hieratite (potassium hexafluorosilicate) was studied in DFT (r2SCAN), where its bulk elastic modulus equals 25 GPa.
Pb3MgS4 (space group Pm-3m) was studied in r2SCAN+rVV10, where its bulk elastic modulus equals 63 GPa.
Within DFT (r2SCAN), AlF3 (aluminum fluoride) (space group No. 129) is found to have a bulk elastic modulus of 118 GPa. Experiment gives AlF3 (R-3c) a bulk modulus of 53.06 GPa (powder, 295 K, diamond-anvil X-ray diffraction).
Within DFT (r2SCAN), Ta3AuAl2C (space group No. 227) is found to have a bulk elastic modulus of 210 GPa.
Within DFT (r2SCAN), Mg3TiVN5 (space group No. 4) is found to have a bulk elastic modulus of 140 GPa.
Within DFT (PBEsol), Cr3N (space group P6322) is found to have a bulk elastic modulus of 295 GPa.
Within DFT (r2SCAN), ErSiS (space group No. 156) is found to have a bulk elastic modulus of 100 GPa.
Within DFT (r2SCAN), Li4MgHf15N20 (space group P4/m) is found to have a bulk elastic modulus of 256 GPa.
NiPt2Se3 (space group P42/mbc) was studied in DFT (r2SCAN), where its bulk elastic modulus equals 115 GPa.
Na2SnS3 (space group No. 12) was studied in r2SCAN+rVV10, where its bulk elastic modulus equals 47 GPa.
TlBi2 (space group No. 191) was studied in DFT (PBEsol), where its bulk elastic modulus equals 48 GPa.
ScIrTe3 (space group No. 29) was studied in DFT (r2SCAN), where its bulk elastic modulus equals 68 GPa.